Calculated properties

ScN (P63mc), using the InN cell parameters by PBE -> bulk modulus B0 89 GPa; vs experiment: ScN (Fm-3m): bulk modulus = 221 GPa (powder, synchrotron XRD in a diamond anvil cell to 53.9 GPa)
In3As2Sb (I-4m2) by PBEsol -> bulk modulus B0 52 GPa
ordered Mg0.25Cd0.5Zn0.25O (Amm2) by MACE-MPA-0 (machine-learned potential) -> bulk modulus B0 103 GPa
vacancy-ordered double perovskite Cs2WCl6 by PBE -> bulk modulus B0 9 GPa